Calculated properties

## MnVO4 [Pmn21]
PBE results
volume per atom: 11 A^3/atom

## tetragonal SrTiO3 [I4/mcm]
PBE results
volume per atom: 12 A^3/atom
expt.: volume 11.84 Å³/atom (diffraction)